First-principles data

SevenNet-0 (machine-learned potential) run on cubic ZnS, point defect V(Zn)^0, 32-atom host supercell, S-rich regime finished: E_f = 1.63 eV
PBE+D3(BJ) run on ordered CuTe0.5Se0.5 in P3m1 finished: heat of formation = -0.02 eV atom⁻¹
GGA-PBEsol run on InAlO3 in R32 finished: atomic volume = 10.6 Å3/atom
PBE+D2 run on Ge2CO2 in I-4m2, ultrathin sheet, 5L finished: CBM depth below vacuum = 5.99 eV
GGA-PBE run on TiMoSi4 in F222 finished: atomic volume = 13.9 Å3/atom
rev-vdW-DF2 run on NbWReS6 in Cm, sheet, 1 layer finished: CBM depth below vacuum = 4.52 eV
HSE run on GeSn3Si2N8 in C2, neutral Si-on-Sn antisite (site 2 of 2), 28-atom cell finished: computed max. energy gap near EF = 2.590 eV, computed energy gap between occupied and unoccupied states = 2.590 eV
HSE06@PBE run on Li2HfWO6 in R3, Na substituting for Li (3-fold site), 1 in 8 finished: computed max. energy gap near EF = 4.737 eV, computed energy gap between occupied and unoccupied states = 4.737 eV
optB86b-vdW run on ordered Hg0.5Zn0.5S in R3m, (11-20) surface plane, 7.9 Å thick film finished: CBM depth below vacuum = 4.66 eV
GGA-PBE run on InGa4AlN6 in Cm finished: atomic volume = 12.2 Å3/atom
SCAN run on Sc5Al2N7 in C2/m finished: computed max. energy gap near EF = 0.818 eV, computed energy gap between occupied and unoccupied states = 0.818 eV
rev-vdW-DF2 run on Ga4Al2N5P in P3m1 finished: D(E) averaged from about 0.4 eV below to about 0.4 eV above EF = 0.047 states/eV per atom
LAK run on α-GeTe in R3m, point defect Ge(Te)^0, Te-rich chemical potentials, 32 atoms per supercell, biaxial ε∥ = +1% in (0001) (remark: doubtful: it includes the strain energy of another functional's geometry) finished: E_f = 0.90 eV
PBE+D3(BJ) run on Bi2SSeTe in R3m, ultrathin sheet, 2L finished: computed band gap = 0.50 eV
PET-MAD-S 1.6+D3(BJ) (machine-learned potential) run on GaAlO3 (gallium aluminum oxide) in R-3, (0001) surface plane, 17.7 Å thick film finished: surface energy = 1.47 J/m2
DFT-LDA run on Pb2SnSeTe2 in P-3m1, (10-10) surface plane, 7.8 Å thick film finished: ionisation energy = 4.99 eV
WC run on Au2InSb (gold indium antimonide) in P2_1/m, (100) surface plane, 11.2 Å thick film (remark: doubtful) finished: D(E) averaged from about 0.2 eV below to about 0.2 eV above EF = 0.384 states/eV per atom
GGA-PBE run on TiSiC2 in P6_3mc, (10-10) surface plane, 5.6 Å thick film finished: ionisation energy = 5.18 eV
PBE0@PBE run on GeSiN2O in P2_1, (100) surface plane, 4.8 Å thick film finished: computed direct gap Eg,dir = 4.943 eV
r²SCAN run on elpasolite (K2NaAlF6), point defect Zn(Na), 1-in-4 replacement finished: a = 8.130 Å, avg. dopant–NN distance (6 neighbors) = 2.271 Å, volume change per atom = 2.249 %
GGA-PBEsol run on Ta2O5 (tantalum oxide) in Cmmm, point defect W(Ta), 12.5% W-doped finished: a = 3.837 Å, b = 12.99 Å, c-axis lattice parameter = 3.858 Å, avg. dopant–NN distance (6 neighbors) = 1.947 Å, volume change per atom = -0.584 %
DFT-LDA run on ordered SnS1.5Te0.5 in Pm finished: D(E) averaged from about 0.4 eV below to about 0.4 eV above EF = 0.187 states/eV per atom
DFT-LDA run on TiMoAl10 intermetallic in P312, point defect Ti(Al)^0 (site 4 of 5), 36-atom simulation cell, with respect to the elemental phases (remark: doubtful: it includes the strain energy of another functional's geometry) finished: E_f = -0.79 eV
GGA-PBEsol run on SnSi5 (tin silicide) in I-4m2, point defect Si(Sn)^0, 30-atom host supercell, Si-rich regime finished: E_f = 0.08 eV
GGA-PBE run on ordered Hf0.5Ti0.5O2 in C2, (100) surface plane, 4.8 Å thick film finished: CBM depth below vacuum = 4.04 eV
GGA-PBE run on ordered PbS0.5Se0.5 in R-3m finished: computed direct gap Eg,dir = 0.270 eV [measured: PbS0.5Se0.5 (alloy, Fm-3m): band gap 0.33 eV (300 K)]
GGA-PBEsol run on 2H-SiC in P6_3mc, (11-20) surface plane, d_slab = 7.7 Å, hydrogen termination finished: computed band gap = 2.89 eV [measured: bulk SiC (2H, P63mc): band gap 3.3 eV]
GGA-PBE run on NiAgIn3 in P3m1, (11-20) surface, 4.6 Å film finished: D(E) averaged from about 0.2 eV below to about 0.2 eV above EF = 0.592 states/eV per atom
DFT-LDA run on Al2Ga3P5 in I-4m2, (100) surface, 5.8 Å film finished: CBM depth below vacuum = 5.24 eV
GGA-PBEsol run on TaWN2 (tantalum tungsten nitride) in P-6m2, (11-20) surface plane, 4.3 Å thick film finished: D(E) averaged from about 0.2 eV below to about 0.2 eV above EF = 0.908 states/eV per atom
DFT-LDA run on Cr in Im-3m, (001) surface, 9.9 Å film (remark: doubtful) finished: workfunction = 3.96 eV [measured: Cr (Im-3m): work function 4.51 eV (mean of literature values)]
GGA-PBE run on SiO2 in Cc, (010) surface plane, 4.4 Å thick film finished: mean nearest-neighbor separation = 1.641 Å, slab thickness d between the centres of the outermost atoms = 2.287 Å, minimum interatomic distance = 1.620 Å